Compound & Space group & Case & Method & Remark & Result & experimental value \\
\hline
RbMnI$_{3}$ & Imma, No. 74 & element: Mn & r2SCAN+U (U by linear response) & - & band-gap energy from the r²SCAN meta-GGA corrected only by its own linear-response Hubbard U 2.45 eV & - \\
CdSnF$_{6}$ & R-3, No. 148 & - & r2SCAN0 & - & volume per atom 15.5 Å3/atom & volume 15.06 Å³/atom (diffraction) \\
chalcopyrite LiGaTe$_{2}$ & - & - & r2SCAN+D4 & - & density ρ 4.66 g/cm3; formation energy ΔE$_{cp}$ relative to the most competing phases -24 meV per atom & - \\
Rb$_{2}$KP & P6$_{3}$/mmc, No. 194 & - & LAK & - & net magnetic moment μ 0.00 μB per atom & - \\
HfSiS & P4/nmm & - & PBE & - & shear modulus G 92 GPa; modulus of elasticity 223 GPa & - \\
LaYAl2O6 & Imm2 & - & HSE06 & - & net magnetic moment μ 0.00 μB per atom & - \\
MoCl$_{2}$ & C2/m, No. 12 & - & r2SCAN+U+rVV10 & - & volume per atom 24.1 Å3/atom & MoCl2 (Cmce): volume 24.79 Å³/atom (diffraction) \\
Pb$_{2}$AsO$_{3}$Cl & R3, No. 146 & - & HSE06+D3 & - & net magnetic moment μ 0.00 μB per atom & - \\
RbTaN$_{2}$Br$_{6}$ & I-4m2, No. 119 & - & r2SCAN+rVV10 & - & net magnetic moment μ 0.00 μB per atom & - \\
Cu$_{2}$Al$_{3}$ & P-3m1, No. 164 & - & r²SCAN & - & ΔH$_{f}$ -0.19 eV atom⁻¹ & - \\
Pb$_{3}$Pa$_{2}$O$_{8}$ & I4/mmm, No. 139 & gap: HSE06, wavelength: 589, thickness: 500 & PBE with spin-orbit coupling, by independent particles and with the shift to HSE06's gap & - & high-frequency dielectric constant in the independent-particle approximation with spin-orbit coupling 6.11 & - \\
GdCr$_{2}$B$_{6}$ & Immm, No. 71 & - & r²SCAN & - & density ρ 6.56 g/cm3; formation energy ΔE$_{cp}$ relative to the most competing phases 12 meV per atom; cohesive energy of the solid 5.89 eV atom⁻¹; N(E$_{F}$) 0.33 per eV per atom & - \\
Ac$_{2}$MgO$_{4}$ & Cmce, No. 64 & - & HSE06 & - & calculated minimum vertical gap between the valence and conduction bands 4.27 eV; density ρ 8.81 g/cm3; formation energy ΔE$_{cp}$ relative to the most competing phases 24 meV per atom & - \\
Si(SeO3)2 & P21/c & - & PBE & - & ΔH$_{f}$ -1.34 eV atom⁻¹ & - \\
1T-ZrS$_{2}$ & - & - & r2SCAN+rVV10 & - & calculated minimum vertical gap between the valence and conduction bands 1.80 eV & - \\
Ni2F7 & Cm & - & r2SCAN+U & the magnetic order is undecided & net magnetic moment μ 0.33 μB per atom & - \\
SiH$_{2}$Cl$_{2}$ & Cmcm, No. 63 & - & HSE06 & - & calculated band gap E$_{g}$ 6.84 eV & - \\
KSbTeSe & Pm & - & HSE06 & - & calculated band gap E$_{g}$ 0.69 eV & - \\
Si & - & - & r²SCAN & - & ΔH$_{f}$ 0.00 eV atom⁻¹ & - \\
RbNbO$_{2}$S & P4mm, No. 99 & - & r2SCAN+rVV10 & - & volume per atom 19.5 Å3/atom & - \\
Tl2MnGeTe4 & I-42m & - & r2SCAN+rVV10 & - & current spin polarization along the optimal direction 0.0 %; maximal altermagnetic spin-splitting energy 0.00 eV; mean altermagnetic band splitting 0.000 eV & - \\
La$_{2}$Mn$_{6}$O$_{9}$ & R-3, No. 148 & - & r2SCAN+U & - & ΔH$_{f}$ -2.35 eV atom⁻¹ & - \\
C15 ZrFe$_{2}$ & Fd-3m, No. 227 & - & r²SCAN & - & volume per atom 14.9 Å3/atom & volume 14.83 Å³/atom (diffraction) \\
Pb3Lu2Te2O12 & P1 & - & PBE & - & net magnetic moment μ 0.00 μB per atom & - \\
Ca$_{2}$PH & R-3m, No. 166 & - & r2SCAN+rVV10 & - & density ρ 2.15 g/cm3; cohesive energy of the solid 3.55 eV atom⁻¹ & - \\
LiTi2S4 & P-3m1 & - & r²SCAN & - & volume per atom 17.7 Å3/atom & - \\
K$_{4}$CuO$_{4}$ & C2/m, No. 12 & - & r²SCAN & - & net magnetic moment μ 0.11 μB per atom & - \\
ilmenite-type LiTaO3 & R-3 & - & PBE & - & ΔH$_{f}$ -2.67 eV atom⁻¹ & LiTaO3 (hexagonal, R3c): formation enthalpy -1419.2 kJ/mol (298 K) \\
CsCrBi$_{2}$Sb & Pm, No. 6 & - & r²SCAN & - & volume per atom 38.0 Å3/atom & - \\
PtCuZn & I4mm, No. 107 & - & r²SCAN & - & volume per atom 13.3 Å3/atom & - \\
Lu$_{2}$FeO$_{5}$ & C2/c, No. 15 & - & r2SCAN+U & - & density ρ 8.48 g/cm3; formation energy ΔE$_{cp}$ relative to the most competing phases 102 meV per atom & - \\
Li$_{3}$LaI$_{6}$ & C2, No. 5 & - & r2SCAN+rVV10 & - & volume per atom 34.4 Å3/atom & - \\